Y2Te3 in Fddd | HSE06 | theoretical minimum direct band gap 1.17 eV
BaSrHf2O6 in I-42m | r²SCAN | theoretical minimum direct band gap 4.50 eV
Ag$_2$Cl$_4$Zn in Fd$\bar{3}$m | r2SCAN+rVV10 | theoretical minimum direct band gap 2.45 eV
BeTe$_4$Zn$_3$ in I$\bar{4}$2m | HSE06 | theoretical minimum direct band gap 2.67 eV | density 5.46 g/cm³
O$_3$PaTl in Pm$\bar{3}$m | HSE06 | theoretical minimum direct band gap 4.20 eV
Cs3YAs2O6 in P-3m1 | HSE06 | theoretical minimum direct band gap 4.36 eV
GeInLiO$_4$ in Pnma | HSE06 | theoretical minimum direct band gap 4.31 eV
FTl in P4/nmm | HSE06 | theoretical minimum direct band gap 3.85 eV
half-Heusler AsLiMg | HSE06 | theoretical minimum direct band gap 2.55 eV
Ag$_3$Br$_{11}$Ca$_3$K$_2$ in Cm | r2SCAN+rVV10 | theoretical minimum direct band gap 2.64 eV
LiBiWO6 in P312 | HSE06 | theoretical minimum direct band gap 2.43 eV
K2SrBr3Cl in Pmc21 | HSE06 | theoretical minimum direct band gap 5.53 eV
Na2ZnS2 in Ibam | HSE06 | theoretical minimum direct band gap 3.66 eV
SnO2 in P-31m | r2SCAN+rVV10 | theoretical minimum direct band gap 1.56 eV [experiment: SnO2 (P42/mnm): band gap = 3.6 eV (300 K, optical)]
γ-CuI in F-43m | HSE06 | theoretical minimum direct band gap 2.71 eV [experiment: band gap = 3.1 eV (approximate value)]
Br$_6$Cs$_2$CuSb in R3m | HSE06 | theoretical minimum direct band gap 2.74 eV
CsMgI3 in P63/mmc | HSE06 | theoretical minimum direct band gap 4.18 eV [experiment: band gap = 4.8 eV (CsNiCl3 type, approximate value)]
BaLi$_2$S$_4$Sn in I$\bar{4}$2m | HSE06 | theoretical minimum direct band gap 3.58 eV [experiment: band gap = 3.07 eV (powder)]
AlGaS$_3$ in P$\bar{3}$m1 | HSE06 | theoretical minimum direct band gap 2.88 eV
F$_4$HgRb$_2$ in I4/mmm | HSE06 | theoretical minimum direct band gap 5.17 eV
LiO$_6$Ta$_2$ in Cmmm | r²SCAN | theoretical minimum direct band gap 3.39 eV
Na2TiTeO6 in R3 | HSE06 | theoretical minimum direct band gap 4.51 eV
Br$_4$PdRb$_2$ in I4/mmm | HSE06 | theoretical minimum direct band gap 2.76 eV
BaH$_3$Na in Imma | r²SCAN | theoretical minimum direct band gap 2.98 eV